Simulation summary

Calculations on BaMg2Cu3 [P4/mmm, #123] with PET-OMat-S (machine-learned potential) yield a lowest q = 0 optical phonon frequency ν_opt (minus sign if imaginary) of 55.87 1/cm.

Calculations on Ca4Zn2N2BiSb [P4/mmm, #123] ([001], [110] shear strain component = +3%) with r²SCAN yield a mean nearest-neighbour (NN) spacing of 2.451 Å, a minimum first-shell coordination distance d_min of Bi of 3.205 Å and a distance from bismuth to the furthest atom in its first coordination sphere of 3.557 Å.

With TASK, we obtain for C5H13N3O3 [P-1, #2] a theoretical direct gap Eg,dir of 4.644 eV.

Calculations on strontium manganite [R-3c, #167] (without spin polarization) with PBEsol yield a theoretical band gap of 0.00 eV. In the lab, SrMnO3 (4H hexagonal perovskite, P63/mmc) shows a band gap of 2.5 eV (film, UV-Vis transmission).